Calculated properties

At the HSE06@PBE level, Cd3ZnTe4 in Pm shows a calculated band gap of 1.45 eV.
According to DFT-PBEsol, TaNbRu2 in P4mm (at 4 GPa) has a calculated band gap of 0.00 eV.
According to hybrid DFT (HSE06), SnSi2Ge3 in I-4m2 has a calculated band gap of 0.75 eV.
At the PBE0 level, Sn2GeSiO8 in Pmmm (+4.5% shear strain between [010] and [100]) shows a calculated band gap of 3.68 eV.
At the DFT (LDA) level, Pb4SSe2Te in Pmmm shows a calculated band gap of 0.00 eV.
In experiments on unstrained SiO2 (phase not stated), the band gap is 9.0 eV (300 K). According to DFT-PBE, SiO2 in Imma (-0.8% biaxial strain in the (100) plane) has a calculated band gap of 5.40 eV.
At the HSE06@PBE level, Cs3AuTe in P6_3/mmc shows a calculated band gap of 2.67 eV.
Measurements on GaTe0.5Se0.5 (alloy, monoclinic, C2/m) find a band gap of 1.8 eV (nanostructure, photoluminescence). At the GW (G₀W₀@PBE) level, Ga2TeSe in R3m shows a calculated band gap of 0.82 eV.
As measured, unstrained ZnS (β, F-43m) has a band gap of 3.6 eV (0 K). According to mBJ, 15R-ZnS in R3m (-3.6% uniaxial strain along [11-20]) has a calculated band gap of 3.69 eV.
When NaInO2 (R-3m) is measured, the optical gap is 3.85 eV (from a Tauc plot, at an unstated temperature, by diffuse reflectance, on a powder). At the DFT-PBEsol level, NaInO2 in R-3m (+0.8% biaxial strain in the (0001) plane) shows a calculated band gap of 1.98 eV.
According to revTPSS, Hf2Ta3C5 in R-3m (-1% uniaxial deformation along [1-100]) has a calculated band gap of 0.00 eV.
According to DFT-PBEsol, MgAl2O4 in Fd-3m (lattice fixed to that of MgGa2O4) has a calculated band gap of 4.37 eV.
Measurements on BaZr0.5Sn0.5O3 (alloy, Pm-3m) find a band gap of 4.2 eV (UV-vis diffuse reflectance at room temperature). At the HSE06@PBE level, Ba2ZrSnO6 in P4/mmm shows a calculated band gap of 3.96 eV.
According to DFT-PBE, a sheet of Bi3AsSe6 (uniaxial strain of +4.8% parallel to the shortest primitive vector, no Poisson relaxation) has a calculated band gap of 0.46 eV.
At the DFT-PBE level, TaC in P63/mmc (started as wurtzite) shows a calculated band gap of 0.00 eV.
Experimentally, unstrained Pd3P2S8 (P-3m1) has an optical gap of 2.2 eV (approximate value). According to PBE0@PBE, Pd3P2S8 in P-3m1 (biaxially strained by -1% in the (0001) plane) has a calculated band gap of 3.24 eV.
According to HSE06@PBE, LiNbO2 in P63/mmc (-1% biaxial strain in the (11-20) plane) has a calculated band gap of 2.33 eV.
At the DFT (LDA) level, Sc3AlN4 in P-6m2 shows a calculated band gap of 0.84 eV.
According to DFT (LDA), SnGe2SiO8 in P3 has a calculated band gap of 2.82 eV.
At the hybrid DFT (HSE06) level, a sheet of SnSe (lattice fixed to that of GeSe) shows a calculated band gap of 1.44 eV.
According to DFT-PBE, a sheet of GeSSe (in-plane strain: -1.6%, biaxial) has a calculated band gap of 0.00 eV.
According to HSE06@PBE, HfZrSnGeO8 in Pm (-1% uniaxial strain along [001]) has a calculated band gap of 3.88 eV.
According to HSE06@PBE, PbAl2SnO6 in Imm2 has a calculated band gap of 1.89 eV.
At the PBE+U level, Cu2MgWO6 in R3 shows a calculated band gap of 0.00 eV.
When MoSSe (Janus 1H monolayer, P3m1) is measured, the optical gap is 1.75 eV (monolayer, 77 K, photoluminescence). At the hybrid DFT (HSE06) level, MoSSe in P-6m2 (+4.5% shear, axes [1-100] and [0001]) shows a calculated band gap of 1.08 eV.
At the DFT (r2SCAN) level, SnWTe8 in P422 (lattice fixed to that of TiWTe8) shows a calculated band gap of 0.00 eV.
According to DFT-PBE, Hf2SnO6 in Immm has a calculated band gap of 1.98 eV.
According to DFT (LDA), Zr2Br3Cl5 in P1 (-1% biaxial strain in the (001) plane) has a calculated band gap of 2.96 eV.
Experiment gives GeS2 (phase not stated) a band gap of 3.4 eV. According to DFT (r2SCAN), GeS2 in P42/mnm has a calculated band gap of 0.00 eV.
Experiment gives KF (rocksalt, Fm-3m) at ambient pressure a band gap of 10.7 eV. At the MS2 level, rock-salt KF (under 12 GPa) shows a calculated band gap of 7.87 eV.
At the hybrid DFT (HSE06) level, a sheet of Sb2SeTe2 shows a calculated band gap of 1.21 eV.
At the GLLB-SC level, GeSi2O6 in C2 (+4.5% shear strain between [100] and [010]) shows a calculated band gap of 7.82 eV.